First-principles data

According to PBE, Sn2STe [P4/mmm] has a volume of 29.3 A^3/atom. According to PBEsol, TiV3O8 [P2/m] has a volume of 9.8 A^3/atom. At the PBE level, ZrHfO$_4$ [P$\bar{4}$m2, no. 115] (biaxial ε$_∥$ = +2%, (001) plane) shows a volume of 11.8 A^3/atom. According to r2SCAN, Ba3ZrTi2O9 [P4/mmm] has a volume of 13.5 A^3/atom. At the MS2 level, wurtzite aluminium antimonide (biaxial ε$_∥$ = +2.25%, (0001) plane) shows a volume of 30.5 A^3/atom. Measurements on unstrained AlSb (F-43m) find a volume of 28.86 Å³/atom (diffraction). At the PBEsol level, gallium(III) phosphate (GaPO$_4$) [I$\bar{4}$, no. 82] (ε_[110] = +2.4%, uniaxial) shows a volume of 15.3 A^3/atom. Measurements on unstrained GaPO4 (P3121) find a volume of 12.60 Å³/atom (173 K, diffraction). According to PBEsol, β-moly disilicide [P6$_2$22, no. 180] has a volume of 13.2 A^3/atom. Experimentally, MoSi2 (I4/mmm) has a volume of 13.42 Å³/atom (diffraction). At the MACE-MPA-0 (machine-learned potential) level, GdLaSi$_4$ [I$\bar{4}$m2, no. 119] shows a volume of 20.4 A^3/atom. At the PET-OMAD-S (machine-learned potential) level, Ga$_3$PO$_7$ [R3m, no. 160] shows a volume of 11.1 A^3/atom. Experiment gives it a volume of 10.98 Å³/atom (293 K, diffraction). At the PET-OMAD-S (machine-learned potential) level, Zr$_3$Si$_3$N$_8$ [P$\bar{6}$, no. 174] shows a volume of 13.5 A^3/atom. According to PBE, Cr$_4$ZnSiC$_2$ [P$\bar{6}$m2, no. 187] (biaxial ε$_∥$ = +1.6%, (0001) plane) has a volume of 11.1 A^3/atom. At the PBEsol level, Cd$_3$SeTe$_2$ [P$\bar{3}$m1, no. 164] (at a pressure of 1.5 GPa) shows a volume of 24.9 A^3/atom. According to GFN1-xTB (tight binding), SnSi$_5$ [C2/m, no. 12] (biaxial ε$_∥$ = +3%, (100) plane) has a volume of 24.3 A^3/atom. At the r2SCAN level, In$_4$B$_4$As$_3$Sb$_5$ [Pmm2, no. 25] shows a volume of 23.8 A^3/atom. According to LDA, rhombohedral dibismuth triselenide [R$\bar{3}$m, no. 166] has a volume of 27.9 A^3/atom. In experiments on it, the volume is 28.38 Å³/atom (diffraction). According to PBEsol, YAlO3 [Cm] has a volume of 12.4 A^3/atom. When YAlO3 (P63/mmc) is measured, the volume is 12.34 Å³/atom (diffraction). According to PBE, Si$_3$Ge$_2$Sn [Imm2, no. 44] (biaxial ε$_∥$ = +1%, (001) plane) has a volume of 24.1 A^3/atom. According to PET-OMAD-S (machine-learned potential), MgCd2ZnTe4 [Pm] (at 3 GPa) has a volume of 30.4 A^3/atom. According to rigid-ion Morse (force field), SnSi$_2$O$_6$ [C222, no. 21] (at a pressure of 7.5 GPa) (remark: doubtful: it relaxed to a cell whose proportions differ from the given one's by over 8%) has a volume of 15.7 A^3/atom. At the PBE level, NbVO$_5$ [Cm, no. 8] (at a pressure of 4 GPa) shows a volume of 13.2 A^3/atom. According to AM05, SrMg2N2 [P4mm] (-0.5% uniaxial strain along [100]) has a volume of 16.4 A^3/atom. At the PET-OMAD-S (machine-learned potential) level, PbSrNb$_2$O$_6$ [P4/mmm, no. 123] (biaxial ε$_∥$ = -1.2%, (001) plane) shows a volume of 12.9 A^3/atom. According to PBEsol, magnesium metastannate (MgSnO$_3$) [R32, no. 155] (ε_[11$\bar{2}$0] = -1.2%, uniaxial) has a volume of 11.3 A^3/atom. According to EAM (force field), W$_4$Ag [I4/m, no. 87] has a volume of 16.5 A^3/atom. At the PBEsol level, Ga3PSb2 [P3m1] shows a volume of 25.6 A^3/atom. According to PBE, ScMnCo [Amm2] (+1% biaxial strain in the (100) plane) (remark: doubtful) has a volume of 14.0 A^3/atom. At the PBE level, LaAuCdCu [F$\bar{4}$3m, no. 216] shows a volume of 22.1 A^3/atom. According to r2SCAN, Hf5MoCN5 [P3m1] (at 8 GPa) has a volume of 11.2 A^3/atom. At the GFN1-xTB (tight binding) level, SC16 GaAs [Pa-3] (at 4 GPa) shows a volume of 20.7 A^3/atom. As measured, GaAs (F-43m) at ambient pressure has a volume of 22.59 Å³/atom (diffraction). According to r2SCAN, In3GaSe4 [Cmmm] has a volume of 24.4 A^3/atom. At the PBEsol level, 2H-LiNbS$_2$ shows a volume of 15.4 A^3/atom. Measurements on it find a volume of 15.49 Å³/atom (diffraction). According to r2SCAN, orthorhombic barium diiodide [Pnma, no. 62] has a volume of 43.2 A^3/atom. As measured, it has a volume of 42.18 Å³/atom (diffraction).